Calculated properties

Al2 Ge2 Ni7 (P-6m2), -2.25% biaxial strain in the (0001) plane, other dimensions held / DFT-PBEsol / calculated energy band gap: 0.0 eV
O4 Si1 Zr1 (Pmc21) / WC (remark: doubtful: it includes the strain energy of another functional's geometry) / ΔHf: -3.0 eV atom⁻¹ [expt.: O4 Si1 Zr1 (I41/amd): formation enthalpy -2034 kJ/mol]
N6 Ti5 Zr1 (C2/m), +2.4% uniaxial strain along [100], other dimensions held / DFT-PBE / D(E) averaged from about 0.4 eV below to about 0.4 eV above EF: 0.433 states/eV per atom / strain energy: 8.232 meV per atom / axial stress under uniaxial loading (tensile positive): 10.87 GPa
S1 Te1 W1 (P-6m2), +1% uniaxial strain along [1-100] / PBE+D3(BJ) / mean strain normal to the load axis: -0.205 %
ordered MgS0.5Se0.5 (R3m) / DFT-PBEsol (remark: without LO-TO splitting) / highest optical phonon frequency at Γ: 339 cm^-1
stishovite (SiO2) / non-SCC DFTB (tight binding) / energy relative to the P1 phase: 137.5 meV per atom
ordered Ge0.25Si0.75O2 (C2/m) / DFT-PBEsol / a-axis lattice constant: 8.489 Å / length of lattice vector b: 5.465 Å / c: 4.256 Å / crystal density: 4.792 g/cc / ⟨dNN⟩: 1.777 Å / β (conventional cell): 90.44 degrees
rhombohedral Sb, +2.4% biaxial strain in the (0001) plane, other dimensions held / PET-OMat-S (machine-learned potential) / strain energy: 12.16 meV per atom / mean biaxial stress (tension positive): 2.240 GPa
face-centered cubic Cd / PBE+SOC / bulk modulus: 49 GPa [expt.: Cd (P63/mmc): bulk modulus 46 GPa]
ordered Mg0.5Zn0.5Se (P3m1) / DFT-PBE / C13: 31.36 GPa / C33: 91.51 GPa / C44: 16.13 GPa
Ag3 In3 Sb1 Sn1 (Pmm2), +1.2% uniaxial strain along [010] / DFT-r2SCAN / D(E) averaged from about 0.2 eV below to about 0.2 eV above EF: 0.354 states/eV per atom
Cr1 N2 Na1 (I-42d) / DFT-r2SCAN / D(E) averaged from about 0.2 eV below to about 0.2 eV above EF: 0.277 states/eV per atom / spin polarization near the Fermi level: 100 % / largest atomic spin magnetic moment: 1.313 μ_B
ordered Li3P0.5As0.5 (P-6m2), +4.5% biaxial strain in the (10-10) plane / optB86b-vdW / calculated Eg^dir: 1.542 eV
Te1 Zn1 (P63mc) / SevenNet-l3i5 (machine-learned potential) (remark: without LO-TO splitting) / highest optical phonon frequency at Γ: 177 cm^-1 [expt.: Te1 Zn1 (F-43m): highest zone-centre phonon 176.8 cm⁻¹ (inelastic neutron scattering at room temperature)]
Br4 Cr4 O1 S3 (Pmm2) / DFT (LDA) / largest atomic spin magnetic moment: 2.840 μ_B
Se2 Te2 V1 Zr1, 2D sheet / WC (remark: doubtful) / D(E) averaged from about 0.2 eV below to about 0.2 eV above EF: 0.557 states/eV per atom